AlHf3S6 in C2/m
functional: r2SCAN+rVV10
G: 51 GPa
Young's modulus E: 120 GPa

RuVO4 in P-421m
functional: DFT (r2SCAN)
G: 98 GPa
Young's modulus E: 261 GPa

Sc6SiN4 in I4/mmm
functional: DFT (PBEsol)
G: 86 GPa
Young's modulus E: 218 GPa

Be2B2O5 in Cm
functional: DFT (r2SCAN)
G: 135 GPa
Young's modulus E: 326 GPa

Cr1 O4 W1 in C2/m, no. 12
functional: DFT (r2SCAN)
G: 129 GPa
Young's modulus E: 332 GPa

Pb3Th5O4 in P4/mmm
functional: DFT (r2SCAN)
G: 25 GPa
Young's modulus E: 70 GPa

N4 Pr3 Y1 in I4̄3m, no. 217
functional: DFT (r2SCAN)
G: 101 GPa
Young's modulus E: 247 GPa

Hf2 N1 in P3̄m1, no. 164
functional: DFT (r2SCAN)
G: 112 GPa
Young's modulus E: 280 GPa

Au2 O8 Pd5 in P2₁/c, no. 14
functional: DFT (PBEsol)
G: 33 GPa
Young's modulus E: 90 GPa

Ba1 Pb1 in Cmcm, no. 63
functional: DFT (r2SCAN)
G: 15 GPa
Young's modulus E: 39 GPa

As1 S1 Sb3 Se5 in P3m1, no. 156
functional: r2SCAN+rVV10
G: 16 GPa
Young's modulus E: 43 GPa

In3 O6 Sn1 in R3̄, no. 148
functional: r2SCAN+rVV10
G: 36 GPa
Young's modulus E: 93 GPa

omega-phase Zr
functional: r2SCAN+D4
G: 50 GPa
Young's modulus E: 127 GPa
measured: shear modulus = 45.1 GPa (ultrasonic interferometry at 6.9-10.9 GPa), Young's modulus = 118.3 GPa (ultrasonic velocities)

Ba2 Bi1 Mg4 Sb3 in P3̄m1, no. 164
functional: DFT (r2SCAN)
G: 27 GPa
Young's modulus E: 65 GPa

Fe3 Mg2 N8 Si3 in P1, no. 1
functional: DFT (r2SCAN)
G: 89 GPa
Young's modulus E: 231 GPa

Ba1 Ge1 Mg1 N3 Na1 in C2/m, no. 12
functional: DFT (r2SCAN)
G: 58 GPa
Young's modulus E: 144 GPa